Simulation summary

[PBEsol] Ca2USb2O10 (C2/m, no. 12): atomic volume = 14.0 Å^3/atom
[r2SCAN] Hg5Se4Te (P3m1), -0.5% uniaxial strain along [0001]: unit-cell parameter a = 4.441 Å, cell parameter along the c axis = 36.10 Å, mass density = 7.788 g/cm^3, average nearest-neighbor distance ⟨dNN⟩ = 2.695 Å, min. Te–1NN distance = 2.794 Å, first-shell Te bond distance (max.) = 2.853 Å
[rSCAN] ordered Ge0.5Sn0.5S0.25Te0.75 (Pmmm, no. 47): calculated band gap = 0.00 eV
[r2SCAN] BaSrCuAsO (Pm, no. 6), Pm chemical order, 57% hetero-pairs: atomic volume = 22.9 Å^3/atom
[PBEsol] YScO3 (Pmn21): average electron effective mass = 0.69 m0
[CHGNet 0.3.0 (machine-learned potential)] Co2IrNi3Ga2 intermetallic (P-4m2, no. 115), biaxially strained by -0.75% in the (001) plane (remark: doubtful: it relaxed to a cell whose proportions differ from the given one's by over 8%): atomic volume = 11.9 Å^3/atom
[PET-OMat-S (machine-learned potential)] Sr4Ir4Ga2SiGe (I4mm): K0 = 41 GPa
[HSE06] M-Nb2O5 (I4/mmm), -1% uniaxial strain along [110]: unit-cell parameter a = 20.30 Å, cell parameter along the c axis = 3.797 Å, mass density = 4.513 g/cm^3, average nearest-neighbor distance ⟨dNN⟩ = 1.845 Å, min. O–1NN distance = 1.754 Å, first-shell O bond distance (max.) = 2.013 Å [measured: unstrained Nb2O5 (M, I4/mmm): a = 20.44 Å (single crystal, single-crystal X-ray diffraction), density 4.4 g/cm³ (X-ray density)]
[mBEEF] F (I-43m, no. 217) (remark: doubtful): mh* (harmonic average over directions) = 6.994 m0
[PBEsol] hafnium tantalum carbide HfTaC2 (R-3m, no. 166): DOS near EF (about ±0.2 eV) = 0.280 states/eV per atom, average Fermi velocity = 7.416 10⁵ m/s
[MACE-MPA-0 (machine-learned potential)] RuNi2Ga intermetallic (P4/mmm, no. 123): formation energy from the elements = -0.13 eV per atom
[SCAN] LaAsO4 (I4_1/amd, no. 141): calculated band gap = 4.72 eV
[RPA@r²SCAN] SrNiSO6 (P312, no. 149): formation energy from the elements = -1.51 eV per atom
[r2SCAN] NaLaHf2O6 (P4/mmm) (remark: doubtful): average electron effective mass = 1.18 m0
[r²SCAN+rVV10] SnSeTe, ultrathin sheet (remark: doubtful: two programs disagree under rev-vdW-DF2): DOS near EF (about ±0.2 eV) = 0.189 states/eV per atom
[PBEsol] TaWIr6 (P-6m2), +1% biaxial strain in the (0001) plane: DOS near EF (about ±0.2 eV) = 0.455 states/eV per atom, total energy per atom referenced to zero strain = 6.270 meV per atom, average in-plane stress (tensile positive) = 7.138 GPa
[r²SCANh] bismuth telluride Bi2Te3 (Fmm2, no. 42): calculated min. direct gap = 0.993 eV [measured: Bi2Te3 (R-3m): smallest direct gap 0.18 eV]
[MS-B86bl] strontium palladium silicide SrPd2Si2 (P4/nmm, no. 129): calculated band gap = 0.00 eV
[DSH] potassium silver gold selenide K2AgAuSe2 (C2/m, no. 12): calculated band gap = 3.32 eV
[PBEsol] MoCr3B4 (Pm): mean bond length between the Cr site and its 7 nearest neighbours = 2.207 Å
[r2SCAN] Co4Fe3Ni (P-4m2): DOS near EF (about ±0.2 eV) = 0.596 states/eV per atom, spin polarization near EF = -50.60 %, highest spin magnetic moment among all atomic sites = 2.998 μ_B, orbital magnetic moment μL of the most magnetic species = 0.052 μ_B
[DD-r²SCANH] XeF4 (I4/m, no. 87), pressurized to 4 GPa: calculated band gap = 6.98 eV
[r²SCAN-L] barium vanadium selenide BaVSe3 (Pm-3m, no. 221) (remark: doubtful: it includes the strain energy of another functional's geometry): formation energy from the elements = -1.25 eV per atom
[r²SCAN+rVV10] C3H5Cl5NNb (Pna2_1, no. 33): atomic volume = 16.9 Å^3/atom [measured: volume 18.20 Å³/atom (293 K, diffraction)]